First-principles data

A (110) thin film of TiRuRhZn (about 9 Å thick, with Ag for the outermost Rh) was studied in DFT (PBEsol), where its E_vac − E_F equals 4.78 eV. Within DFT (r2SCAN), the (10-10) surface of SrNiCu2Ga4 (R-3m) (3.6 Å film) is found to have an E_vac − E_F of 4.03 eV. A (110)-oriented surface of Sc2RuNi (P4/mmm, No. 123) (11.2 Å film) was studied in BEEF-vdW, where its E_vac − E_F equals 4.04 eV. A (0001) film of MgFe6Ge4 (about 13 Å thick (on the ordered crystal's own axes)) was studied in hybrid DFT (HSE06) (remark: doubtful), where its E_vac − E_F equals 4.85 eV. Within DFT (PBEsol), a (101) thin film of Hf2Ni2Ga (about 12 Å thick (on the ordered crystal's own axes), with Pt for the outermost Ni) is found to have an E_vac − E_F of 3.76 eV. The (10-10) surface of Pd6Cu2Ge (P-62m) (6.3 Å film) was studied in DFT (PBEsol), where its E_vac − E_F equals 5.00 eV. Within DFT (r2SCAN), a neutral vacant Se site (site 1 of 5) in a sheet of Zr4SnSe10 (30-atom cell) (remark: doubtful) is found to have an E_vac − E_F of 5.13 eV. A (100) thin film of Hf2IrSi2 (about 8 Å thick (on the ordered crystal's own axes), with Co for the outermost Ir) was studied in DFT (PBEsol), where its E_vac − E_F equals 4.20 eV. The (110) surface of MgSc2In (Pmmm) (10.3 Å film) was studied in SG4, where its E_vac − E_F equals 3.80 eV. Within DFT (r2SCAN), a (010) thin film of TiRh2 (about 12 Å thick, with Mn for the outermost Ti) is found to have an E_vac − E_F of 4.81 eV. A (10-10) thin film of Mg6La2Ge3 (about 7 Å thick (on the ordered crystal's own axes)) was studied in optB86b-vdW, where its E_vac − E_F equals 3.85 eV. A (10-10)-oriented surface of Ca3RhGa3Ge2 (P-62m, No. 189) (5.9 Å film) was studied in DFT (r2SCAN), where its E_vac − E_F equals 3.39 eV. A (100)-oriented surface of ScRuNiSi2 (I-4m2, No. 119) (9.6 Å film) was studied in DFT (r2SCAN), where its E_vac − E_F equals 4.55 eV. Within DFT (r2SCAN), the (110) surface of Pt4Pd5Zn (Pmmm) (6.7 Å film) is found to have an E_vac − E_F of 5.38 eV. A (010)-oriented surface of W7Ag (Cmmm, No. 65) (6.6 Å film) was studied in DFT (r2SCAN), where its E_vac − E_F equals 4.84 eV. Within r2SCAN+SOC, the (110) surface of TiRhCuSn (F-43m) (6.6 Å film) is found to have an E_vac − E_F of 4.50 eV. Within hybrid DFT (HSE06), a (110)-oriented surface of Mg4Ag5Bi (P4/mmm, No. 123) (4.8 Å film) is found to have an E_vac − E_F of 3.79 eV. The (100) surface of RhPt3 (I4/mmm) (7.8 Å film) was studied in hybrid DFT (HSE06), where its E_vac − E_F equals 5.55 eV. A (10-10)-oriented surface of Mg6Pt2Ag (P-3m1, No. 164) (15.9 Å film) was studied in hybrid DFT (HSE06), where its E_vac − E_F equals 3.37 eV. A (11-20)-oriented surface of VTa2NbC4 (R3m, No. 160) (4.6 Å film) was studied in r2SCAN+SOC, where its E_vac − E_F equals 4.12 eV. Within hybrid DFT (HSE06), a (110)-oriented surface of Ir3PtGa4 (P4/mmm, No. 123) (6.2 Å film) is found to have an E_vac − E_F of 4.84 eV. Within DFT (PBEsol), a (11-20)-oriented surface of La2AuZnSi2 (P-6m2, No. 187) (8.5 Å film) is found to have an E_vac − E_F of 3.65 eV. Within SOGGA, a (001) thin film of MgTaGe (about 14 Å thick (on the ordered crystal's own axes), with In for the outermost Mg) is found to have an E_vac − E_F of 4.49 eV. A (110)-oriented surface of IrNiCuAl (F-43m, No. 216) (6.2 Å film) was studied in HISS (remark: doubtful: the cell's symmetry or starting geometry may have kept it from a lower structure), where its E_vac − E_F equals 4.98 eV. Within HISS, a (100)-oriented surface of ScFeSi (I4/mmm, No. 139) (7.7 Å film) (remark: doubtful) is found to have an E_vac − E_F of 4.17 eV. Within DFT (r2SCAN), a (100)-oriented surface of MgTiIrPt (I-4m2, No. 119) (6.2 Å film) is found to have an E_vac − E_F of 4.43 eV. Within DFT-LDA, a (101)-oriented surface of Y4ZnAl (P4/mmm, No. 123) (10.1 Å film) is found to have an E_vac − E_F of 3.12 eV. Within DFT-LDA, a nanosheet of platinum ditelluride (P6_3mc, No. 186) (4 layers) is found to have an E_vac − E_F of 4.55 eV. In the lab, PtTe2 (1T, P-3m1) shows a work function of 4.65 eV (single crystal, (001) face, ultraviolet photoelectron spectroscopy). Within DFT (PBEsol), the (10-10) surface of IrAl2 (P-62m) (18.4 Å film) is found to have an E_vac − E_F of 4.74 eV. A (010)-oriented surface of Ta5Mo (Cmmm, No. 65) (13.8 Å film) was studied in DFT (r2SCAN), where its E_vac − E_F equals 4.85 eV. Within DFT (r2SCAN), a (100)-oriented surface of SrAg2In5 (Immm, No. 71) (11.0 Å film) is found to have an E_vac − E_F of 3.98 eV. Within DFT (r2SCAN), a (100)-oriented surface of Zr2Sn (P4/nmm, No. 129) (8.1 Å film) is found to have an E_vac − E_F of 3.77 eV.